| Crystal | Symmetry | Case | Theory | Result | experimental value |
|---|---|---|---|---|---|
| K$_3$NiO$_2$ | P4$_2$/mnm | - | DFT (r2SCAN) | unit-cell parameter a 6.061 angstrom; lattice parameter c 6.887 angstrom; theoretical density 2.730 g/cm3; mean distance to the closest neighbouring atom 2.225 angstrom | - |
| C$_8$H$_8$N$_2$O$_2$ | C2/c | at 3 GPa | HSE06+D3 | unit-cell parameter a 9.343 angstrom; b-axis length 10.43 angstrom; lattice parameter c 7.427 angstrom; theoretical density 1.705 g/cm3; mean distance to the closest neighbouring atom 1.113 angstrom | C8H8N2O2 (C2/c): a = 10.186, b = 11.051, c = 7.654 Å (133 K, on the paper's own axes) |
| Ti$_3$NbC$_2$N$_2$ | R-3m | at 3 GPa | DFT (r2SCAN) | unit-cell parameter a 3.050 angstrom; lattice parameter c 29.90 angstrom; theoretical density 5.968 g/cm3; mean distance to the closest neighbouring atom 2.138 angstrom; shortest Ti–neighbor distance in the first coordination shell 2.128 angstrom; distance from titanium to the furthest atom in its first coordination sphere 2.167 angstrom | - |
| Y2WMoSi2C | Cm | -1% uniaxial strain along [001] | DFT (r2SCAN) | unit-cell parameter a 11.03 angstrom; b-axis length 3.852 angstrom; lattice parameter c 7.060 angstrom; theoretical density 7.124 g/cm3; mean distance to the closest neighbouring atom 2.307 angstrom; shortest C–neighbor distance in the first coordination shell 1.995 angstrom | - |
| Hf2STe3 | P-3m1 | - | rev-vdW-DF2 | unit-cell parameter a 7.660 angstrom; lattice parameter c 6.720 angstrom; theoretical density 7.508 g/cm3; mean distance to the closest neighbouring atom 2.747 angstrom | - |
| monoclinic gallium(III) sulfide | - | - | hybrid DFT (HSE06) | unit-cell parameter a 11.32 angstrom; b-axis length 6.484 angstrom; lattice parameter c 7.063 angstrom; theoretical density 3.529 g/cm3; mean distance to the closest neighbouring atom 2.246 angstrom; angle between the a and c axes of the conventional cell 121.2 degrees | a = 11.117, b = 6.404, c = 7.03 Å (powder, X-ray diffraction, on the paper's own axes), density 3.7 g/cm³ |
| C$_{14}$H$_{14}$N$_4$O$_4$ | P-1 | at 0.5 GPa | HSE06+D3 | unit-cell parameter a 4.635 angstrom; b-axis length 8.629 angstrom; lattice parameter c 8.860 angstrom; theoretical density 1.528 g/cm3; mean distance to the closest neighbouring atom 1.134 angstrom; shortest H–neighbor distance in the first coordination shell 1.036 angstrom | - |
| Ti$_3$MoAl$_2$ | P4/mmm | at 2 GPa | DFT (r2SCAN) | unit-cell parameter a 3.212 angstrom; lattice parameter c 9.219 angstrom; theoretical density 5.125 g/cm3; mean distance to the closest neighbouring atom 2.727 angstrom; shortest Mo–neighbor distance in the first coordination shell 2.688 angstrom; distance from molybdenum to the furthest atom in its first coordination sphere 3.212 angstrom | - |
| Li$_7$Mg$_5$Ni$_4$Ag$_2$ | Cm | +0.5% biaxial strain in the (001) plane | DFT (r2SCAN) | unit-cell parameter a 17.94 angstrom; b-axis length 4.432 angstrom; lattice parameter c 7.498 angstrom; theoretical density 3.778 g/cm3; mean distance to the closest neighbouring atom 2.608 angstrom; shortest Ni–neighbor distance in the first coordination shell 2.547 angstrom | - |
| CaCrRh$_2$ | P4/mmm | - | DFT-PBEsol | unit-cell parameter a 2.962 angstrom; lattice parameter c 7.225 angstrom; theoretical density 7.804 g/cm3; mean distance to the closest neighbouring atom 2.647 angstrom; shortest Cr–neighbor distance in the first coordination shell 2.542 angstrom; distance from chromium to the furthest atom in its first coordination sphere 2.542 angstrom | - |
| C$_{14}$H$_{20}$MnN$_2$O$_{10}$ | P-1 | - | r²SCAN+D3(BJ) | unit-cell parameter a 5.349 angstrom; lattice parameter c 9.920 angstrom; theoretical density 1.730 g/cm3; mean distance to the closest neighbouring atom 1.131 angstrom | a = 5.419, b = 9.05, c = 10.044 Å (single crystal, 295 K, single-crystal diffraction, on the paper's own axes) |
| TaN | P63/mmc | at 1.5 GPa | DFT (r2SCAN) | unit-cell parameter a 2.902 angstrom; lattice parameter c 5.895 angstrom; theoretical density 15.06 g/cm3; mean distance to the closest neighbouring atom 2.232 angstrom; avg. NN distance at the Ta site (6 neighbors) 2.232 angstrom | TaN (P63/mmc) at ambient pressure: a = 3.048, c = 4.918 Å (diffraction); TaN (hexagonal) at ambient pressure: density 14.34 g/cm³ (X-ray) |
| Sn$_3$GeO$_8$ | Immm | - | hybrid DFT (HSE06) | unit-cell parameter a 6.224 angstrom; b-axis length 6.607 angstrom; lattice parameter c 6.625 angstrom; theoretical density 6.787 g/cm3; mean distance to the closest neighbouring atom 1.960 angstrom; shortest O–neighbor distance in the first coordination shell 1.906 angstrom | - |
| BaBF$_5$ | Pmn2$_1$ | - | hybrid DFT (HSE06) | unit-cell parameter a 5.005 angstrom; b-axis length 8.589 angstrom; lattice parameter c 4.519 angstrom; theoretical density 4.156 g/cm3; mean distance to the closest neighbouring atom 1.770 angstrom; shortest B–neighbor distance in the first coordination shell 1.376 angstrom | - |
| TiIr$_3$Ga$_2$ | P4/mmm | at 5 GPa | DFT (r2SCAN) | unit-cell parameter a 2.907 angstrom; lattice parameter c 9.882 angstrom; theoretical density 15.19 g/cm3; mean distance to the closest neighbouring atom 2.615 angstrom; avg. NN distance at the Ti site (12 neighbors) 2.772 angstrom | - |
| Ta$_2$NbWSe$_8$ | Pmm2 | +3% biaxial strain in the (010) plane | r²SCAN+rVV10 | unit-cell parameter a 3.522 angstrom; b-axis length 12.89 angstrom; lattice parameter c 6.121 angstrom; theoretical density 7.593 g/cm3; mean distance to the closest neighbouring atom 2.592 angstrom; shortest Ta–neighbor distance in the first coordination shell 2.584 angstrom | - |
| GaB$_4$AsSb$_4$ | Cm | - | DFT (r2SCAN) | unit-cell parameter a 12.47 angstrom; b-axis length 3.758 angstrom; lattice parameter c 9.290 angstrom; theoretical density 5.897 g/cm3; mean distance to the closest neighbouring atom 2.247 angstrom; angle between the a and c axes of the conventional cell 119.2 degrees | - |
| Sr2UCu2S5 | C2/m | +2% uniaxial strain along [001] | DFT-PBEsol | unit-cell parameter a 12.84 angstrom; b-axis length 3.889 angstrom; lattice parameter c 9.348 angstrom; theoretical density 5.579 g/cm3; mean distance to the closest neighbouring atom 2.463 angstrom; shortest U–neighbor distance in the first coordination shell 2.649 angstrom | - |
| V$_6$MoFe | P4/mmm | +1.6% biaxial strain in the (001) plane | DFT (r2SCAN) | unit-cell parameter a 4.247 angstrom; lattice parameter c 5.889 angstrom; theoretical density 7.152 g/cm3; mean distance to the closest neighbouring atom 2.572 angstrom; shortest V–neighbor distance in the first coordination shell 2.560 angstrom; distance from vanadium to the furthest atom in its first coordination sphere 3.030 angstrom | - |
| Zr3TiO8 | Cmmm | - | hybrid DFT (HSE06) | unit-cell parameter a 6.757 angstrom; b-axis length 6.778 angstrom; lattice parameter c 6.358 angstrom; theoretical density 5.127 g/cm3; mean distance to the closest neighbouring atom 2.020 angstrom | - |
| Al$_8$N$_2$P$_4$SbAs | Fmm2 | +4.5% uniaxial strain along [001] | DFT (r2SCAN) | unit-cell parameter a 7.432 angstrom; b-axis length 7.453 angstrom; lattice parameter c 21.70 angstrom; theoretical density 3.120 g/cm3; mean distance to the closest neighbouring atom 2.259 angstrom; shortest As–neighbor distance in the first coordination shell 2.423 angstrom | - |
| Fe$_6$BP$_2$ | P-62m | spins ferromagnetic | DFT (r2SCAN) | unit-cell parameter a 5.960 angstrom; lattice parameter c 3.050 angstrom; theoretical density 7.219 g/cm3; mean distance to the closest neighbouring atom 2.226 angstrom | - |
| Zr$_3$RuZn$_2$ | P4/mmm | - | DFT (r2SCAN) | unit-cell parameter a 3.297 angstrom; lattice parameter c 9.923 angstrom; theoretical density 7.780 g/cm3; mean distance to the closest neighbouring atom 2.848 angstrom | - |
| PdNi6 | C2/m | - | DFT (r2SCAN) | unit-cell parameter a 8.298 angstrom; b-axis length 2.545 angstrom; lattice parameter c 7.495 angstrom; theoretical density 9.660 g/cm3; mean distance to the closest neighbouring atom 2.451 angstrom; angle between the a and c axes of the conventional cell 95.09 degrees | - |